CoC4N2H4Br2 (Cmmm), on the lattice of CoC4N2H4Cl2 by HSE06 hybrid DFT → largest spin moment on one atom 0.901 μB
manganous sulfate (MnSO4) (Cmcm, no. 63) by PBEsol+U → largest spin moment on one atom 4.702 μB; vs lab value: ordered moment = 4.8 μB (for Mn, 4.2 K, neutron powder diffraction)
Cs2CrF5 (P4/mmm) by HSE06 hybrid DFT → largest spin moment on one atom 2.855 μB
AcCoO6Ru (P-31m, no. 162) by r2SCAN meta-GGA → largest spin moment on one atom 1.955 μB, energy relative to the P312 order 59.19 meV/atom
VOF2 (Imm2), spins up-up-down-down by DFT-LDA → largest spin moment on one atom 0.996 μB, energy relative to the parallel start -0.509 meV per V atom
CaCoF6 (R-3m, no. 166) by TASK → largest spin moment on one atom 3.539 μB
cubic perovskite thallium manganese trifluoride, +2% strain along the [001] axis, no transverse cell relaxation by DFT (PBEsol) → largest spin moment on one atom 4.485 μB, magnetocrystalline anisotropy (positive for an easy axis) -0.001 meV/atom, magnetocrystalline anisotropy per volume (positive for an easy axis) -0.015 MJ/m³, orbital moment of the most magnetic element 0.000 μB, energy relative to the unstrained cell 1.412 meV/atom, uniaxial stress, positive in tension 2.123 GPa; vs lab value: unstrained TlMnF3 (Pm-3m): ordered moment = 4.9 μB (for Mn, neutron powder diffraction)
CmS2 (P2_1/m, no. 11), +1.6% uniaxial strain parallel to [001] by DFT-LDA → largest spin moment on one atom 6.616 μB
O4TaTi (P2_1/c, no. 14) by r2SCAN meta-GGA → largest spin moment on one atom 0.793 μB
Cu2O10P2U (C2/m, no. 12), (010)-plane biaxial strain: +3% by r2SCAN meta-GGA → largest spin moment on one atom 0.713 μB, energy relative to the unstrained cell 10.58 meV/atom, mean in-plane stress, positive in tension 4.226 GPa
gadolinium oxide fluoride (GdOF) (Cmme, no. 67) by DFT (PBEsol) → largest spin moment on one atom 6.782 μB
MnPtSe4 (C2/m, no. 12) by rev-vdW-DF2 → largest spin moment on one atom 2.801 μB